First-principles data

HSE06 predicts that the strontium lutetium bismuth oxide Sr$_{2}$LuBiO$_{6}$ (C2/m, No. 12) has a calculated lowest direct band-gap energy E$_{dir}$ of 3.942 eV.
sX-LDA predicts that the cadmium zinc mercury telluride CdZn$_{2}$HgTe$_{4}$ (I-4, No. 82) has a calculated lowest direct band-gap energy E$_{dir}$ of 1.125 eV.
GW (G0W0@r2SCAN) gives carbon ditelluride (P4$_{2}$/mnm, No. 136) a calculated lowest direct band-gap energy E$_{dir}$ of 2.820 eV.
rVV10 predicts that C38H22 (P21/c) (remark: doubtful: the cell isn't fully relaxed) has a calculated lowest direct band-gap energy E$_{dir}$ of 1.328 eV.
GW (G0W0@r2SCAN) gives Pb2ZrSnO6 (Pmm2) (+2% biaxial strain in the (001) plane, other dimensions held) a calculated lowest direct band-gap energy E$_{dir}$ of 3.830 eV.
GW (G0W0@HSE06) gives Rb2CaSe2O8 (R-3m) (on the lattice of Rb2PbSe2O8) a calculated lowest direct band-gap energy E$_{dir}$ of 7.565 eV.
HSE06 gives Mg$_{2}$Zn$_{3}$Se$_{3}$Te$_{2}$ (Cm, No. 8) a calculated lowest direct band-gap energy E$_{dir}$ of 2.358 eV.
DD-RSH-CAM gives barium calcium tungsten oxide (C2/m, No. 12) a calculated lowest direct band-gap energy E$_{dir}$ of 5.413 eV. Experimentally, Ba2CaWO6 (I4/m) has an optical gap of 3.6 eV (at room temperature, from the onset of optical absorption).
evGW@r2SCAN predicts that In2HfSiO7 (Cm) has a calculated lowest direct band-gap energy E$_{dir}$ of 5.510 eV.
LDA+SOC predicts that SnPtSe4 (C2/m) has a calculated lowest direct band-gap energy E$_{dir}$ of 0.900 eV.
MS-B86bl gives the silver zinc vanadium oxide AgZnVO$_{4}$ (I-4, No. 82) a calculated lowest direct band-gap energy E$_{dir}$ of 2.410 eV.
HSE06 predicts that the barium strontium oxide BaSr$_{3}$O$_{3}$ (Imm2, No. 44) ((001)-plane biaxial strain: -0.5%) has a calculated lowest direct band-gap energy E$_{dir}$ of 0.672 eV.
HISS gives Ga$_{5}$Sb$_{2}$AsTe$_{3}$ (Pmm2, No. 25) (at the lattice parameters of Ga$_{5}$Sb$_{2}$AsSe$_{3}$) a calculated lowest direct band-gap energy E$_{dir}$ of 1.071 eV.
B3LYP predicts that krypton (Fm-3m, No. 225) (at a pressure of 3 GPa) has a calculated lowest direct band-gap energy E$_{dir}$ of 9.173 eV. Experiment gives Kr (solid, Fm-3m) at ambient pressure a band gap of 11.7 eV (20 K, optical absorption).
GW (G0W0@r2SCAN) gives SiH8 (I-4m2) (at 2 GPa) a calculated lowest direct band-gap energy E$_{dir}$ of 10.56 eV.
r2SCAN predicts that tetragonal AuCsBr3 perovskite (I4/mmm) (under biaxial strain of -2.4% in the (001) plane) has a calculated lowest direct band-gap energy E$_{dir}$ of 0.463 eV. In experiments on unstrained AuCsBr3 (distorted perovskite, I4/mmm), the optical gap is 1.6 eV (optical reflectivity).